Computed values

- monoclinic C6H11Cl3O2 (space group No. 14), 1 GPa: HSE06+D3 computed smallest valence-to-conduction band gap at the same k-point 7.475 eV
- triclinic C28H14Cl2N4 (space group No. 2), (001)-plane biaxial strain: +0.75%: r2SCAN+D3(BJ) mean atomic volume 10.7 Å³/atom; vs experiment: unstrained C28H14Cl2N4 (P-1): volume 11.19 Å³/atom (274 K, diffraction)
- CdSc2O4 (space group P-42m): GGA-PBEsol bulk modulus B 76 GPa
- hexagonal V3MnGa2C2 (vanadium manganese gallium carbide) (space group No. 187): r²SCAN density 6.556 g cm⁻³, nearest-neighbor distance averaged over all atoms 2.178 angstrom, a-axis lattice constant 2.922 angstrom, c 25.44 angstrom
- tetragonal CaAg2SnTe4 (calcium silver tin telluride) (space group No. 121): HSE computed band gap 1.42 eV
- orthorhombic LaNi2AsN (space group No. 63), strained +1.5% in shear between [001] and [010]: LAK density of states N(E) averaged over approximately EF ± 0.2 eV 0.646 states/eV per atom
- CaAu2Al (space group P63/mmc): GGA-PBEsol heat of formation -0.67 eV/atom
- TcCuF6 (space group R-3): WC mean atomic volume 12.3 Å³/atom
- monoclinic La2ZnIrO6 (lanthanum zinc iridium oxide) (space group No. 14), 2.5 GPa: r²SCAN highest spin magnetic moment among all atomic sites 0.638 Bohr magnetons; vs experiment: La2ZnIrO6 (monoclinic double perovskite, P21/c) at ambient pressure: ordered moment 0.87 μB (for Ir, 1.8 K, neutron powder diffraction)
- tetragonal TiTa5Al2 intermetallic (space group No. 115): vdW-DF2 density of states N(E) averaged over approximately EF ± 0.2 eV 1.510 states/eV per atom
- cubic Ca2ScSbO6 (space group No. 225): MS-PBEl mean atomic volume 13.1 Å³/atom
- 33R-SiC (space group No. 160), 8 GPa: r²SCAN a-axis lattice constant 3.044 angstrom, c 82.15 angstrom, density 3.333 g cm⁻³, nearest-neighbor distance averaged over all atoms 1.864 angstrom, shortest C–neighbor distance in the first coordination shell 1.863 angstrom, longest C–X distance (X = first-shell neighbor) 1.872 angstrom; vs experiment: SiC (33R, R3m) at ambient pressure: a = 3.08, c = 83.1 Å; SiC (α, P63mc) at ambient pressure: density 3.17 g/cm³ (ceramic, sintered with B and Al additions, about 99% dense)